Task: estimate the DFT-r2SCAN result for kotulskite (PdTe).
Answer: lattice parameter a 4.184 angstrom, lattice parameter c 5.741 angstrom, mass density 8.930 g/cm^3 and nearest-neighbor distance averaged over all atoms 2.810 angstrom
In the lab, it shows a = 4.152, c = 5.672 Å (diffraction) and a density of 9.18 g/cm³ (kotulskite, nickeline type).